DFT results

- Ga3SeS2 (space group Cm), sheet, 1 layer: HSE06+D3(BJ) (remark: doubtful: it includes the strain energy of another functional's geometry) formation energy -0.7 eV per atom
- monoclinic Sr5N2SeS (space group Cm): SG4 formation energy -1.1 eV per atom
- La4Y2SbP3 (space group Amm2): DFT-PBEsol formation energy -1.2 eV per atom
- TiCoNi4Al4 (space group Cm): DFT-PBEsol formation energy -0.6 eV per atom
- Sr3GeO (space group Imma): hybrid DFT (HSE06) formation energy -1.5 eV per atom
- USbTe (space group P4/nmm): DFT (r2SCAN) (remark: doubtful: it includes the strain energy of another functional's geometry) formation energy -0.9 eV per atom
- triclinic ordered LaTe0.25Se0.5S1.25 (space group P1): DFT (r2SCAN) formation energy -2.0 eV per atom
- WIrO4 (space group Cmmm): DFT-PBEsol formation energy -1.4 eV per atom
- cubic SrPtGe (space group P213): DFT (r2SCAN) formation energy -1.0 eV per atom
- tetragonal SrZn2Ge2 (space group P4/nmm): rev-vdW-DF2 (remark: doubtful: it includes the strain energy of another functional's geometry) formation energy -0.4 eV per atom
- cubic RaTe (space group Fm-3m): DFT-PBEsol formation energy -1.7 eV per atom
- triclinic BeZnHg3Te5 (space group P1): OFR2 (remark: doubtful: it includes the strain energy of another functional's geometry) formation energy -0.3 eV per atom
- monoclinic PtNb2Te6 (space group C2/m), sheet, 1 layer: r2SCAN+rVV10 formation energy -0.4 eV per atom
- tetragonal Ni3PtPd8Tl4 (space group I4/mmm): MACE-MPA-0 (machine-learned potential) formation energy -0.1 eV per atom
- hexagonal Zr3Ti3Sn2Pb (space group P-62m): DFT (LDA) (remark: doubtful: it includes the strain energy of another functional's geometry) formation energy -0.4 eV per atom
- monoclinic Cu2CdGeS3Se (space group Cm): PET-OMAD-S (machine-learned potential) formation energy -0.4 eV per atom
- tetragonal Ti4Rh2Pt2CuAg3Al4 (space group I-42m): DFT (r2SCAN) formation energy -0.6 eV per atom
- orthorhombic Cs2CaSe2 (space group Ibam): PBEsol+D3(BJ) (remark: doubtful: it includes the strain energy of another functional's geometry) formation energy -1.4 eV per atom
- tetragonal Co2Pt3 (space group I4/mmm): hybrid DFT (HSE06) (remark: doubtful: it includes the strain energy of another functional's geometry) formation energy -0.4 eV per atom
- monoclinic Ca3Bi3As2PSe3 (space group Cm): DFT (r2SCAN) formation energy -1.0 eV per atom
- orthorhombic CsK2CdF5 (space group Immm): r2SCAN+SOC (remark: doubtful: it includes the strain energy of another functional's geometry) formation energy -2.8 eV per atom
- monoclinic Ba2SrAg3O6 (space group C2/m): DFT (r2SCAN) formation energy -1.6 eV per atom
- orthorhombic VIr5 (space group Cmmm): rMS-RPBEl (remark: doubtful: it includes the strain energy of another functional's geometry) formation energy -0.3 eV per atom
- tetragonal HfTe (space group P4/nmm): HSE06+D3(BJ) (remark: doubtful: it includes the strain energy of another functional's geometry) formation energy -0.9 eV per atom
- tetragonal Mg4NbPd5 (space group P4/mmm): DFT (r2SCAN) formation energy -0.6 eV per atom
- L10 CoNi: SevenNet-l3i5 (machine-learned potential) formation energy 0.0 eV per atom
- Mg2CdHgZn4Te8 (space group Amm2): DFT (r2SCAN) formation energy -0.6 eV per atom
- BaSr2Mg3O6 (space group C2): SevenNet-0 (machine-learned potential) formation energy -2.6 eV per atom
- trigonal Ni2In3 (space group P-3m1): r2SCAN+rVV10 (remark: doubtful: it includes the strain energy of another functional's geometry) formation energy -0.2 eV per atom; vs observed: formation enthalpy = -104 kJ/mol (at 298 K)
- tetragonal VN (space group I41md): SevenNet-0 (machine-learned potential) formation energy -1.1 eV per atom; vs observed: VN (face centred cubic, Fm-3m): formation enthalpy = -218 kJ/mol
- RbCdInI4Br2 (space group C2): MACE-MPA-0+D3(BJ) (machine-learned potential) formation energy -1.1 eV per atom
- tetragonal Mg2Pd5PtB (space group I4mm): LAK (remark: doubtful: it includes the strain energy of another functional's geometry) formation energy -0.5 eV per atom